Cs$_3$Rb$_2$AuBi$_2$ (R$\bar{3}$m) was studied in BEEF-vdW, where its formation energy equals -0.44 eV/atom. CoPt (P4/nmm) was studied in LDA (remark: doubtful: it includes the strain energy of another functional's geometry), where its formation energy equals -0.01 eV/atom. When CoPt (P4/mmm) is measured, the formation enthalpy is -25 kJ/mol (thermochemical compilation). Within WC, Ba$_3$TiAl$_2$O$_9$ (P$\bar{3}$m1) (remark: doubtful: it includes the strain energy of another functional's geometry) is found to have a formation energy of -2.93 eV/atom. Within HSE06, CaAu5Ge2 (Immm) (remark: doubtful: it includes the strain energy of another functional's geometry) is found to have a formation energy of -0.25 eV/atom. Within PET-MAD-S 1.6 (machine-learned potential), In3GaTe4 (R-3m) is found to have a formation energy of -0.36 eV/atom. Within PET-OMat-S (machine-learned potential), MnFe$_3$Ni (R3m) is found to have a formation energy of 0.06 eV/atom. Within SevenNet-0 (machine-learned potential), KAu$_2$AsO$_4$ (I$\bar{4}$2m) is found to have a formation energy of -0.79 eV/atom. Within SevenNet-0 (machine-learned potential), HfZrTiTe3Se3 (Cm) (remark: doubtful: it includes the strain energy of another functional's geometry) is found to have a formation energy of -1.05 eV/atom. MnCu5Ge2 (Amm2) was studied in SevenNet-0 (machine-learned potential) (remark: not the ground state), where its formation energy equals 0.00 eV/atom. Within PBEsol, Hf$_3$Co$_2$Ga$_4$ (P$\bar{6}$) is found to have a formation energy of -0.59 eV/atom. Within MS0, Ba$_2$Lu$_2$CuAgS$_6$ (Amm2) (remark: doubtful: it includes the strain energy of another functional's geometry) is found to have a formation energy of -1.77 eV/atom. Within MACE-MPA-0 (machine-learned potential), Co2Ga3 (P-3m1) is found to have a formation energy of -0.27 eV/atom. Within MS2, PoBiBr (P3m1) (remark: doubtful: it includes the strain energy of another functional's geometry) is found to have a formation energy of -0.44 eV/atom. UWC$_2$ (Pnma) was studied in PBEsol+SOC (remark: doubtful: it includes the strain energy of another functional's geometry), where its formation energy equals -0.40 eV/atom. CsSnSb (P6$_3$mc) was studied in r2SCAN, where its formation energy equals -0.44 eV/atom. HfZrMoZn (P4mm) was studied in r2SCAN, where its formation energy equals -0.19 eV/atom. Within PBEsol, ordered Zr$_{0.5}$Ti$_{0.5}$O$_2$ (P2/c) is found to have a formation energy of -3.35 eV/atom. Measurements on ZrTiO4 (Pbcn) find a formation enthalpy of -2024.1 kJ/mol (298 K). Within SCAN, Cs2MgZnAg2S4 (C222) (remark: doubtful: it includes the strain energy of another functional's geometry) is found to have a formation energy of -1.08 eV/atom. Within PET-OMAD-S (machine-learned potential), ZnSiSb2 (I-42d) is found to have a formation energy of 0.05 eV/atom. Within HSE06, SrS$_2$O (Aea2) (remark: doubtful: it includes the strain energy of another functional's geometry) is found to have a formation energy of -1.14 eV/atom. Within LDA, TiNi4Al5 (P4/mmm) (remark: doubtful: it includes the strain energy of another functional's geometry) is found to have a formation energy of -0.64 eV/atom. Within PBEsol, sodium zinc arsenate (I$\bar{4}$) is found to have a formation energy of -1.50 eV/atom. RbAgHgSe$_2$ (C2/m) was studied in LDA (remark: doubtful: it includes the strain energy of another functional's geometry), where its formation energy equals -0.50 eV/atom. Nb$_2$MoWPt$_2$Al$_{10}$ (Fmm2) was studied in PBEsol, where its formation energy equals -0.44 eV/atom.